DFT results

## Zn2RhF8 (zinc rhodium fluoride) (space group C2/m, #12)
r2SCAN meta-GGA results
total magnetic moment per atom: 0.1 μB/atom

## Ba5LaTe6 (space group C2/m)
r2SCAN+rVV10 results
total magnetic moment per atom: 0.0 μB/atom

## Cs3Sr4F12 (cesium strontium fluoride) (space group Im-3, #204)
r2SCAN meta-GGA results
total magnetic moment per atom: 0.1 μB/atom

## HfV4B2 (hafnium vanadium boride) (space group Cmmm, #65)
r2SCAN meta-GGA results
total magnetic moment per atom: 0.0 μB/atom

## Gd2TeS2 (space group P-3m1, #164)
r2SCAN+rVV10 results
total magnetic moment per atom: 0.0 μB/atom

## Pu2O3 (space group P-3m1)
r2SCAN+U results
total magnetic moment per atom: 0.0 μB/atom

## VPtGa (space group Cmmm)
r2SCAN meta-GGA results
total magnetic moment per atom: 0.0 μB/atom

## NpAg3I2Cl6 (space group C2/m, #12)
r2SCAN+rVV10 results
total magnetic moment per atom: 0.2 μB/atom

## spinel Mn3NiLi2O8
r2SCAN+U results
total magnetic moment per atom: 0.5 μB/atom
measured: saturation moment per atom = 0.4571 μB (cation-ordered cubic spinel, powder, 2 K, VSM magnetization isotherm)

## Cu3CrSe4 (copper chromium selenide) (space group P-43m, #215)
r2SCAN meta-GGA results
total magnetic moment per atom: 0.1 μB/atom

## Ba-Al compound Ba3Al (space group Pnma, #62)
r2SCAN meta-GGA results
total magnetic moment per atom: 0.2 μB/atom

## Sc-Fe-Ir compound Sc6Fe2Ir (space group Immm, #71)
r2SCAN meta-GGA results
total magnetic moment per atom: 0.0 μB/atom